{"compound": "tetragonal CoKO₂", "space_group": "No. 122", "method": "r²SCAN+U+rVV10", "net magnetization [T]": 0.00}
{"compound": "trigonal Y₂SiIBr", "space_group": "No. 156", "method": "HSE06", "calculated band gap [eV]": 0.40}
{"compound": "orthorhombic Bi₃CaO₄Te₂", "space_group": "No. 63", "method": "r2SCAN", "mass per unit volume [g cm⁻³]": 7.82, "energy relative to the most stable decomposition products [meV atom⁻¹]": 41, "cohesion energy [eV per atom]": 3.84, "N(EF) [per eV per atom]": 0.24}
{"compound": "triclinic NiCu₂GdO₆", "space_group": "No. 2", "method": "r2SCAN", "E_form [eV per atom]": -1.39}
{"compound": "Na2(NH3)H2", "space_group": "Cm", "method": "r²SCAN+rVV10", "work function difference ΔΦ between the two faces of a free-standing layer [eV]": 1.67}
{"compound": "triclinic SCl₅PO", "space_group": "No. 2", "method": "r²SCAN+D4", "average volume per atom [A^3/atom]": 25.8}
{"compound": "CrB-type AlHf", "measured": "density 9.042 g/cm³ (X-ray)", "method": "r2SCAN", "mass per unit volume [g cm⁻³]": 9.09, "energy relative to the most stable decomposition products [meV atom⁻¹]": 20, "cohesion energy [eV per atom]": 5.43, "N(EF) [per eV per atom]": 0.51}
{"compound": "orthorhombic TiLi₂O₃", "space_group": "No. 70", "measured": "TiLi2O3 (C2/c): formation enthalpy -2.884 eV/atom (298 K, Kubaschewski's thermochemical tables)", "method": "r2SCAN", "E_form [eV per atom]": -2.87}
{"compound": "hexagonal PdRh", "space_group": "No. 194", "system": "spin-paired calculation", "method": "r2SCAN", "mass per unit volume [g cm⁻³]": 12.15, "cohesion energy [eV per atom]": 4.66, "N(EF) [per eV per atom]": 1.501}
{"compound": "monoclinic BiY₃S₆", "space_group": "No. 6", "method": "r²SCAN+D4", "average volume per atom [A^3/atom]": 26.8}
{"compound": "cubic He₂NiMoF₆", "space_group": "No. 225", "method": "r2SCAN", "average volume per atom [A^3/atom]": 12.3}
{"compound": "orthorhombic NbMg₂N₃", "space_group": "No. 36", "method": "DD-r²SCANH with spin-orbit coupling", "calculated band gap [eV]": 4.36}
{"compound": "Li3NiH6", "space_group": "R-3m", "method": "r2SCAN", "H s-projected DOS at the Fermi energy [per eV per atom of any kind]": 0.080}
{"compound": "monoclinic TlRbTe", "space_group": "No. 11", "method": "HSE06", "calculated band gap [eV]": 1.61}
{"compound": "rhombohedral SnSb₂Te₄", "space_group": "No. 166", "measured": "volume 31.94 Å³/atom (diffraction)", "method": "vdW-DF3-opt2", "average volume per atom [A^3/atom]": 32.3}
{"compound": "tetragonal V₂ZnO₄", "space_group": "No. 88", "method": "r²SCANh", "Eg (r2SCANh) [eV]": 2.09, "Eg,dir − Eg (r2SCANh) [eV]": 0.14}